CdI2-type hafnium(IV) sulfide; QSGW; calculated band gap: 2.25 eV; vs experiment: band gap = 2.01 eV (CdI2-type layered hexagonal, single crystal, 300 K, optical absorption)